First-principles data

At the r²SCAN level, the Al3BPN3(11-20) surface in P3m1 shows an ionization energy of 4.54 eV.

According to r2SCAN+rVV10, V2AlC MAX phase has a net magnetization of 0.00 Bohr magnetons per atom.

According to r²SCAN, V2O3(SeO4)2 in C2/c has a net magnetization of 0.00 Bohr magnetons per atom.

According to r²SCAN, β-Pb3(PO4)2 has an atomic volume of 13.6 Å³ per atom. Experiment gives Pb3(PO4)2 (C2/c) a volume of 13.91 Å³/atom (298 K, diffraction).

According to GGA-PBEsol, UAs2 in P4/nmm has a f-electron excitation energy to the unoccupied bands in the Hubbard-I approximation of 3.5 eV.

According to r2SCAN+D3, LaLuBr2F4 in R3m has a calculated density of 6.15 g/cc and an energy above the lowest-energy combination of other phases of 71 meV per atom.

At the HSE06+D3 level, ThBeAsN in P4/nmm shows a net magnetization of 0.00 Bohr magnetons per atom.

At the VASP (PBEsol with hybrid band edges) level, Si, doped with 10^15 cm⁻³ Ga and 10^19.2 cm⁻³ C, grown at 850 °C shows a log10 hole carrier concentration (cm-3) of 15.00 and a thermodynamic supersaturation of 1.18 eV.

At the r²SCAN level, Ba2HIO6 in Cm shows a computed VBM–CBM gap of 3.06 eV.

According to r2SCAN+rVV10, Hg2Cd3Cl10 in R-3m has an enthalpy of formation of -1.08 eV per atom.

At the r²SCAN level, Zr2CuSb3 in P-4m2 shows a calculated density of 7.63 g/cc, a cohesive energy Ec of 4.35 eV per atom and a N(EF) of 0.449 per eV per atom.

At the GGA-PBE level, the CsCl-type TiOs(211) surface shows a surface energy per unit area of 3.10 J m⁻².